DFT results

Formula; Symmetry; Case; Theory; Remark; Result; measured
Ba3Se; R-3m; -; r2SCAN meta-GGA; -; mean atomic volume 53.9 Å³/atom; -
C15 Co2Nb; -; -; r2SCAN+SOC; -; mean atomic volume 12.4 Å³/atom; volume 12.95 Å³/atom (diffraction)
B7P2As3Sb2; R3m; +3.6% biaxial strain in the (11-20) plane, other dimensions held; DFT (PBEsol); doubtful: the gap is so narrow that the bands may be crossed or inverted; computed bandgap 0.10 eV; -
CaZr2Pt3; P4/mmm; -; DFT (PBEsol); -; formation energy per atom -0.94 eV atom⁻¹; -
Zn5HgMg2Se8; P3m1; lattice fixed to that of Mg2HgZn5S8; HSE06 hybrid DFT; -; "average nearest-neighbor distance ⟨d_NN⟩ 2.383 angstrom; avg. NN distance at the Se site (4 neighbors) 2.405 angstrom"; -
AlIn3P2As2; Amm2; -; DD-r2SCANH; -; computed bandgap 1.49 eV; -
YLaCa4N4; P2/m; -; DFT (PBEsol); -; "density of electronic states g(E) within roughly 0.4 eV on either side of the Fermi level 0.198 states/eV per atom; G_Hill 18.88 GPa; VRH Young's modulus 50.53 GPa; maximum zone-centre vibrational frequency of the computational cell 518.1 cm-1; excess enthalpy over a mechanical mixture of R-3m Ca2LaN2 and R-3m Ca2YN2 15.04 meV/atom; Poisson's ratio from the Hill-averaged bulk and shear moduli 0.338"; -
NiIrSi4; R-3m; -; r2SCAN meta-GGA; -; formation energy per atom -0.44 eV atom⁻¹; -
GaPd2Pt; P4/mmm; -; PET-MAD-S 1.6 (machine-learned potential); -; lowest optical phonon frequency at Γ (imaginary shown as negative) 97.06 cm-1; -
Ga3InSb3As; Pmm2; -; SevenNet-0 (machine-learned potential); -; mean atomic volume 29.8 Å³/atom; -
Cu3RhHf2; P4mm; at p = 4 GPa; PET-OMat-S (machine-learned potential); -; mean atomic volume 15.1 Å³/atom; -
cubic trisodium antimonide; Fm-3m; biaxially strained by +2.25% in the (001) plane; r2SCAN meta-GGA; -; computed minimum direct energy gap 1.125 eV; Na3Sb (hexagonal, P63/mmc): band gap 1.1 eV (n-type photocathode)
BiYNa2Te4; P2/m; biaxially strained by +2% in the (100) plane; r2SCAN meta-GGA; -; mean atomic volume 33.3 Å³/atom; -
InCuPtSc; F-43m; -; optB88-vdW; -; computed bandgap 0.00 eV; -
Cu3KO2; P2; -; MACE-MPA-0 (machine-learned potential); -; mean atomic volume 16.5 Å³/atom; -
MgZn4S3Te2; I-4m2; -; DFT (PBEsol); -; "hole eff. mass (directional harmonic avg.) 0.604 m₀; G_Hill 21.79 GPa; VRH Young's modulus 58.38 GPa; c11 104.4 GPa; c12 28.49 GPa"; -
Pt2PdTeS5; Cm; -; r2SCAN+D3(BJ); -; "mean separation ⟨d⟩ between platinum and its 6 closest neighbors 2.437 angstrom; mean separation ⟨d⟩ between palladium and its 6 closest neighbors 2.514 angstrom"; -
In; R-3m; -; HSE06 hybrid DFT; doubtful; average electron speed at the Fermi level 13.78 10⁵ m/s; -
Pb2ZnZr; P4/mmm; at p = 1.5 GPa; HSE06 hybrid DFT; doubtful; average electron speed at the Fermi level 7.000 10⁵ m/s; -
Li2SrGeS2Se2; C2; -; MS0; -; mean atomic volume 22.8 Å³/atom; -
InGa3AsBi3; Amm2; (001)-plane biaxial strain: +1%, cell clamped out of plane; DFT (PBEsol); -; lowest optical phonon frequency at Γ (imaginary shown as negative) 27.87 cm-1; -
GaTaHfC; P-3m1; -; revTPSS; -; density of electronic states g(E) within roughly 0.2 eV on either side of the Fermi level 0.283 states/eV per atom; -
CdI2-type hafnium(IV) selenide; -; -; rev-vdW-DF2; doubtful: two programs disagree under rev-vdW-DF2; c-axis lattice thermal conductivity at room temperature 2.254 W/(m K); -
TiTlAuAg2S4; P-42m; -; DFT (PBEsol); -; formation energy per atom -0.52 eV atom⁻¹; -